First-principles data

Crystal & Space group & System & Method & Remark & Result & experimental value \\
\hline
CuK$_2$NbSe$_4$ & Fddd & - & r2SCAN+rVV10 & - & mass per unit volume 4.03 g/cm3; E$_{hull}$ (compound itself excluded from the hull) 8 meV/atom; cohesive energy of the solid 4.02 eV atom⁻¹ & - \\
InAlS3 & Cc & - & HSE06 hybrid DFT & - & volume per atom 25.0 Å^3/atom & - \\
As$_2$MoSi$_4$Zr$_2$ & I4/mmm & - & r2SCAN meta-GGA & - & magnetization M 0.00 μ_B/atom & - \\
CaHg$_2$Pd$_9$ & R$\bar{3}$m & - & r2SCAN meta-GGA & - & mass per unit volume 11.00 g/cm3; E$_{hull}$ (compound itself excluded from the hull) 120 meV/atom; cohesive energy of the solid 3.51 eV atom⁻¹; DOS(E$_F$) 0.84 per eV per atom & - \\
Br$_6$Cd$_3$Sb$_2$ & R$\bar{3}$m & - & vdW-DF3-opt2 & - & heat of formation -0.69 eV atom⁻¹ & - \\
BaH$_{12}$Ir$_2$Nd$_2$Te & C2/m & (010) slab & r2SCAN meta-GGA & - & surface energy 0.39 J/m2 & - \\
Hf$_2$Te$_7$ & P2$_1$/m & - & r2SCAN+D4 & - & volume per atom 32.9 Å^3/atom & - \\
Rb7LiPb8O12 & P1 & - & r2SCAN meta-GGA & - & mass per unit volume 6.03 g/cm3; E$_{hull}$ (compound itself excluded from the hull) 28 meV/atom; cohesive energy of the solid 3.63 eV atom⁻¹ & - \\
AlFO$_5$Si$_2$ & P$\bar{1}$ & - & r2SCAN+rVV10 & - & heat of formation -3.24 eV atom⁻¹ & - \\
Co$_7$Ni$_2$ & P$\bar{3}$1m & - & r2SCAN meta-GGA & - & formation energy of the most stable exchange antisite pair -0.04 eV & - \\
ErMgPd & P-62m & (11-21) surface & r2SCAN meta-GGA & - & surface energy 1.10 J/m2 & - \\
NpPt3 & P63/mmc & - & DFT (PBEsol) & - & compression modulus 214 GPa & - \\
A-type dysprosium oxide & - & - & r2SCAN meta-GGA & - & volume per atom 13.4 Å^3/atom & Dy2O3 (Ia-3): volume = 15.01 Å³/atom (diffraction) \\
Ge$_3$HfMgO$_9$ & P$\bar{1}$ & - & r2SCAN meta-GGA & - & heat of formation -2.34 eV atom⁻¹ & - \\
Al2Mo2O8(AsO4) & C2/c & (100) surface, on: anion & r2SCAN+U & - & E$_{ads}$(H) on an anion -2.51 eV & - \\
S$_2$Sc$_4$Si & Cmcm & (131) slab & r2SCAN meta-GGA & - & surface energy 1.09 J/m2 & - \\
Cs$_4$F$_9$NaO$_3$SnW & R3m & - & HSE06 hybrid DFT & - & calculated electronic band gap 5.24 eV & - \\
TiTe$_2$ (titanium ditelluride) & R$\bar{3}$m & (0001) slab & r2SCAN+rVV10 & - & surface energy 0.17 J/m2 & - \\
F$_{16}$HgMoO$_{16}$P$_8$Tl$_6$ & C2/m & - & r2SCAN+rVV10 & the magnetic order is undecided & maximum on-site magnetic moment 2.24 Bohr magnetons; saturation magnetization 0.06 T; min(E$_{non}$-FM) − E$_{FM}$ 0.0 meV per magnetic atom & - \\
BSe$_3$W & P$\bar{3}$m1 & - & rev-vdW-DF2 & - & heat of formation -0.39 eV atom⁻¹ & - \\
Ca$_2$InNTl$_3$ & R3m & - & r2SCAN meta-GGA & - & magnetization M 0.00 μ_B/atom & - \\
Ba$_4$F$_{20}$Nb$_3$ & Cc & - & r2SCAN meta-GGA & - & heat of formation -3.72 eV atom⁻¹ & - \\
Fe$_2$GeO$_5$ & Pnma & - & DFT (PBEsol) & - & magnetization M 0.00 μ_B/atom & - \\
LaRu$_2$Th & Pmmn & - & r2SCAN meta-GGA & - & mass per unit volume 10.51 g/cm3; E$_{hull}$ (compound itself excluded from the hull) 80 meV/atom; cohesive energy of the solid 5.93 eV atom⁻¹; DOS(E$_F$) 0.73 per eV per atom & - \\
Ba$_5$PtSe$_4$ & I4/m & - & r2SCAN+rVV10 & - & heat of formation -2.05 eV atom⁻¹ & - \\
PdTe$_2$ (palladium ditelluride) & P$\bar{3}$m1 & - & r2SCAN meta-GGA & - & mass per unit volume 7.99 g/cm3; E$_{hull}$ (compound itself excluded from the hull) -54 meV/atom; cohesive energy of the solid 3.21 eV atom⁻¹; DOS(E$_F$) 0.47 per eV per atom & density = 8.29 g/cm³ (CdI2 type, polycrystal) \\
Be$_{11}$Ga$_2$Pd$_{13}$ & Cmmm & (010) slab & learned potential, on a structure that it relaxed and DFT didn't & - & E$_{ads}$(C) from an ML potential on its own relaxed geometry without DFT relaxation 4.61 eV; CH$_3$ adsorption energy E$_{ads}$ by machine-learned force field (MLFF-optimised geometry, not re-optimised with DFT) 0.73 eV; MLIP adsorption energy of C relative to that of CH$_3$ (MLIP-relaxed structure, no DFT relaxation) 3.88 eV & - \\
C$_3$Ta$_4$Zn$_2$ & P$\bar{3}$m1 & - & r2SCAN meta-GGA & - & mass per unit volume 12.53 g/cm3; E$_{hull}$ (compound itself excluded from the hull) 75 meV/atom; cohesive energy of the solid 6.88 eV atom⁻¹; DOS(E$_F$) 0.21 per eV per atom & - \\
Li$_5$Mo$_7$N$_{12}$ & Cmc2$_1$ & - & HSE06 hybrid DFT & - & calculated electronic band gap 0.00 eV & - \\
NaMg2Zr2TaN6 & Fddd & (131) surface & r2SCAN meta-GGA & - & surface energy 1.21 J/m2 & - \\
Sr-åkermanite (Sr2MgSi2O7) & P-421m & (201) surface & r2SCAN meta-GGA & - & surface energy 1.21 J/m2 & - \\
Al$_{4}$Cu$_{4}$PSe$_{6}$I & F$\bar{4}$3m & - & r2SCAN+rVV10 & - & volume per atom 21.8 Å^3/atom & - \\